Computed values

compound; symmetry; theory; result; experiment
ZnAlGeN3; P21; DFT-r2SCAN; average volume per atom 11.0 Å^3/atom; -
hexagonal Sc2Be3C3; #194; DFT-r2SCAN; "ρ_calc 3.33 g/cm3; energy relative to the most stable decomposition products -38 meV per atom; atomisation energy per atom 5.80 eV atom⁻¹"; -
monoclinic SrMo2O4; #11; DFT-r2SCAN; average volume per atom 13.0 Å^3/atom; -
NaCu2ScF8; I422; r2SCAN+U; magnetic moment 0.00 μB/atom; -
trigonal CuSe; #164; DFT-r2SCAN; average volume per atom 19.7 Å^3/atom; CuSe (P63/mmc): volume = 19.31 Å³/atom (diffraction)
Ca2As2O7; Imma; DFT-r2SCAN; "G-modulus 119 GPa; Young's modulus 291 GPa"; -
monoclinic Nd2PdPb; #11; DFT-r2SCAN; "ρ_calc 8.82 g/cm3; energy relative to the most stable decomposition products 46 meV per atom; N(EF) 0.58 per eV per atom"; -
Pd3Sn2Se2; R-3m; r2SCAN+rVV10; magnetic moment 0.00 μB/atom; -